Simulation summary

Within rVV10, WAg in Cmmm (at 2.5 GPa) is found to have a density of electronic states g(E) within roughly 0.2 eV on either side of the Fermi level of 0.697 states/eV per atom and a Fermi velocity averaged over the Fermi surface of 5.676 10⁵ m/s.
AlB<sub>2</sub>P<sub>2</sub>Sb in P3m1, trigonal (under 5 GPa) was studied in DFT (PBEsol), where its theoretical bandgap equals 0.19 eV.
Within PBE+D3(BJ), CdI2-type HfS<sub>2</sub> (uniaxially strained by +2% along [1-100]) is found to have an average lateral strain of -0.329 %.
Measurements on HfN (Fm-3m) find a bulk modulus of 306 GPa (rock salt, from single-crystal elastic constants). Within DFT (PBEsol), rock-salt HfN in Fm-3m, cubic is found to have a bulk modulus B of 285 GPa.
LiNbWO6 in R3 was studied in PBE0@PBE, where its theoretical bandgap equals 5.26 eV.
α-SnCsBr<sub>3</sub> (under 0.5 GPa) was studied in DFT (PBE), where its theoretical smallest direct gap equals 0.528 eV.
Measurements on CaIrO3 (Cmcm) at ambient pressure find a volume of 11.31 Å³/atom (293 K, diffraction). Within DFT (PBE), CaIrO3 in Cmcm (at 12 GPa) is found to have a volume of 10.9 Å3/atom.
Within WC, a freestanding sheet of GaLiSSe is found to have a density of electronic states g(E) within roughly 0.2 eV on either side of the Fermi level of 1.323 states/eV per atom.